Computed values

## B2 HgTe
r²SCAN+rVV10 results
volume: 26.5 A^3/atom
expt.: HgTe (F-43m): volume 33.70 Å³/atom (diffraction)